Crystal & Symmetry & Theory & Remark & Result & experiment \\
\hline
Al1 Cr1 S3 & Cmc2$_1$, orthorhombic & HLE17 & - & calculated band-gap energy 0.7 eV & - \\
Pd2 Pt1 Sc3 & P4/mmm, tetragonal & MACE-MPA-0 (machine-learned potential) & without LO-TO splitting & highest Γ-point phonon frequency 215 cm⁻¹ & - \\
C1 N3 V4 & P2/m, monoclinic & PBEsol & without LO-TO splitting & highest Γ-point phonon frequency 767 cm⁻¹ & - \\
cubic TiS$_2$ & - & HSEsol & - & calculated band-gap energy 0.0 eV & TiS2 (P-3m1): band gap = 0.3 eV (give or take 0.1, an indirect gap, at an unstated temperature, by angle-resolved photoemission, on a nearly stoichiometric sample) \\
Bi1 In1 & P4/nmm, tetragonal & r2SCAN+rVV10 & - & density of states N(E) averaged over approximately E$_F$ ± 0.2 eV 0.246 states/eV per atom & - \\
Ba2 S4 Sn1 & Ama2, orthorhombic & PBEsol & - & average electron effective mass 0.47 m0 & - \\
ordered BeZnS$_{1.25}$Se$_{0.75}$ & R3m, rhombohedral & PBEsol & - & total (electronic + ionic) dielectric constant 9 & - \\
Au5 Ni1 & P4/mmm, tetragonal & PET-OMat-S (machine-learned potential) & - & mean atomic volume 17 A^3/atom & - \\